compound, space group, case, measured, theory, computed band gap [eV]
ordered ZnGe0.5Si0.5Sb2, I-4, -, -, HSE06, 0.72
2H-Si, -, "+1% strain along [0001], no Poisson relaxation", "unstrained Si (4-layer polytype, P63/mmc): band gap = 1.2 eV (optical transmission)", WC, 0.37
scheelite-type ScVO4, I4_1/a, -1% (110) biaxial strain, "unstrained ScVO4 (I41/amd): optical gap = 3.49 eV (77 K, lowest band of the luminescence excitation spectrum)", optB88-vdW, 2.29
scheelite-type YVO4, -, -, "YVO4 (zircon, I41/amd): band gap = 3.8 eV (single crystal, optical absorption and reflectance)", r2SCAN, 3.17